Simulation summary

## ScLaBiTiO6 in R3
DFT (PBEsol) results
density: 7.126 g/cm³
mean distance to the nearest neighbour: 2.076 Å
lattice constant a: 5.723 Å
lattice constant c: 13.23 Å
mean distance from the Ti site to its 6 nearest neighbours: 1.995 Å

## Sc3AlB2N6 in Cm
r2SCAN meta-GGA results
density: 3.462 g/cm³
mean distance to the nearest neighbour: 1.723 Å
lattice constant a: 12.20 Å
lattice constant b: 3.164 Å
lattice constant c: 6.835 Å
β of the conventional cell: 103.5 °

## Hf3SnO8 in Amm2
DFT (PBE) results
density: 9.358 g/cm³
mean distance to the nearest neighbour: 2.052 Å
lattice constant a: 3.584 Å
lattice constant b: 7.252 Å
lattice constant c: 10.68 Å
mean distance from the Sn site to its 4 nearest neighbours: 2.063 Å

## In3Ga4Sb7 in R3m
DFT (PBEsol) results
density: 5.611 g/cm³
mean distance to the nearest neighbour: 2.694 Å
lattice constant a: 4.454 Å
lattice constant c: 76.25 Å
mean distance from the Sb site to its 4 nearest neighbours: 2.728 Å

## lutetium oxyfluoride (LuOF) in R-3m
DFT (PBEsol) results
density: 9.424 g/cm³
mean distance to the nearest neighbour: 2.269 Å
lattice constant a: 3.716 Å
lattice constant c: 18.56 Å
mean distance from the Lu site to its 8 nearest neighbours: 2.300 Å
experiment: a = 3.718, c = 18.52 Å (rhombohedral, hexagonal axes)

## strontium hydride bromide (SrHBr) in P4/nmm
PBE+D3(BJ) results
density: 4.399 g/cm³
mean distance to the nearest neighbour: 2.726 Å
lattice constant a: 4.200 Å
lattice constant c: 7.211 Å
mean distance from the Br site to its 8 nearest neighbours: 3.231 Å
experiment: density 4.22 g/cm³ (PbClF type, 298 K), a = 4.226 Å (powder, Guinier X-ray diffraction)

## AgAuSe in Cmcm
DFT (PBEsol) results
density: 9.775 g/cm³
mean distance to the nearest neighbour: 2.538 Å
lattice constant a: 4.469 Å
lattice constant b: 7.783 Å
lattice constant c: 7.499 Å
mean distance from the Se site to its 4 nearest neighbours: 2.541 Å

## K2ClBr in R-3m
DFT (PBEsol) results
density: 2.452 g/cm³
mean distance to the nearest neighbour: 3.175 Å
lattice constant a: 4.521 Å
lattice constant c: 22.21 Å
mean distance from the K site to its 6 nearest neighbours: 3.201 Å

## InGa2As3 in P3m1
DFT (PBEsol) results
remark: doubtful
density: 5.398 g/cm³

## P2MnFeO6 in R3m
DFT (PBEsol) results
density: 3.196 g/cm³
mean distance to the nearest neighbour: 1.674 Å
lattice constant a: 5.531 Å
lattice constant c: 15.81 Å
mean distance from the P site to its 3 nearest neighbours: 1.607 Å

## Ta2Si4C3Ge3 in P3m1
rev-vdW-DF2 results
density: 6.488 g/cm³
mean distance to the nearest neighbour: 2.090 Å
lattice constant a: 3.318 Å
lattice constant c: 19.55 Å
mean distance from the Ta site to its first shell of neighbours: 2.029 Å

## ZrHfSiGe in Pmmm
DFT (PBEsol) results
density: 8.592 g/cm³
mean distance to the nearest neighbour: 2.726 Å
lattice constant a: 3.804 Å
lattice constant b: 3.905 Å
lattice constant c: 4.819 Å
mean distance from the Hf site to its 12 nearest neighbours: 2.966 Å

## TaSb2BiO10 in Amm2
DFT (PBEsol) results
density: 5.462 g/cm³
mean distance to the nearest neighbour: 1.918 Å
lattice constant a: 7.059 Å
lattice constant b: 7.063 Å
lattice constant c: 9.677 Å
mean distance from the Bi site to its 5 nearest neighbours: 2.045 Å

## TiMoRu2 in P4/mmm
DFT (PBEsol) results
density: 10.08 g/cm³
mean distance to the nearest neighbour: 2.618 Å
lattice constant a: 2.954 Å
lattice constant c: 6.534 Å
mean distance from the Mo site to its 14 nearest neighbours: 2.866 Å

## Mo3Se4Te2 in P-3m1
rev-vdW-DF2 results
density: 7.205 g/cm³
mean distance to the nearest neighbour: 2.598 Å
lattice constant a: 3.355 Å
lattice constant c: 20.30 Å
mean distance from the Mo site to its 6 nearest neighbours: 2.623 Å

## Zr4ZnAlC2 in P-6m2
DFT (PBE) results
density: 5.762 g/cm³
mean distance to the nearest neighbour: 2.484 Å
lattice constant a: 3.317 Å
lattice constant c: 14.56 Å
mean distance from the Zn site to its 12 nearest neighbours: 3.177 Å

## W3MoS12 in P4mm
DFT (PBEsol) results
density: 3.708 g/cm³
mean distance to the nearest neighbour: 2.209 Å
lattice constant a: 8.925 Å
lattice constant c: 5.802 Å
mean distance from the S site to its first shell of neighbours: 2.267 Å

## KNaPdH4 in I-4m2
DFT (PBE) results
density: 2.480 g/cm³
mean distance to the nearest neighbour: 1.958 Å
lattice constant a: 5.645 Å
lattice constant c: 7.252 Å
mean distance from the K site to its 8 nearest neighbours: 2.718 Å

## In2BSb3 in P-3m1
DFT (PBEsol) results
density: 7.206 g/cm³
mean distance to the nearest neighbour: 2.868 Å
lattice constant a: 3.453 Å
lattice constant c: 13.52 Å
mean distance from the B site to its 6 nearest neighbours: 2.433 Å

## Mg4As2S in P-6m2, P-6m2 order with 50% unlike pairs
DFT (PBEsol) results
density: 2.477 g/cm³
mean distance to the nearest neighbour: 2.495 Å
lattice constant a: 4.397 Å
lattice constant c: 22.35 Å

## AgSnAs in P42/mmc
DFT (PBEsol) results
density: 6.552 g/cm³
mean distance to the nearest neighbour: 2.607 Å
lattice constant a: 4.900 Å
lattice constant c: 6.364 Å
mean distance from the Sn site to its 4 nearest neighbours: 2.921 Å

## zinc-blende BP in F-43m, +2.4% biaxial strain in the (110) plane
DFT (PBEsol) results
density: 2.880 g/cm³
mean distance to the nearest neighbour: 1.972 Å
shortest distance from B to its first shell of neighbours: 1.972 Å
longest distance from B to its first shell of neighbours: 1.999 Å
strain normal to the (110) plane: -0.544 %
experiment: unstrained BP (sphalerite, F-43m): density 2.97 g/cm³ (theoretical (X-ray) density)

## Ti3Fe5 in Im-3m, -3% biaxial strain in the (001) plane
DFT (PBEsol) results
density: 7.533 g/cm³
mean distance to the nearest neighbour: 2.475 Å
shortest distance from Fe to its first shell of neighbours: 2.475 Å
longest distance from Fe to its first shell of neighbours: 2.475 Å
strain normal to the (001) plane: 2.829 %

## Ga2SeS in P3m1
PBE+D3(BJ) results
density: 4.486 g/cm³
mean distance to the nearest neighbour: 2.417 Å
lattice constant a: 3.692 Å
lattice constant c: 31.41 Å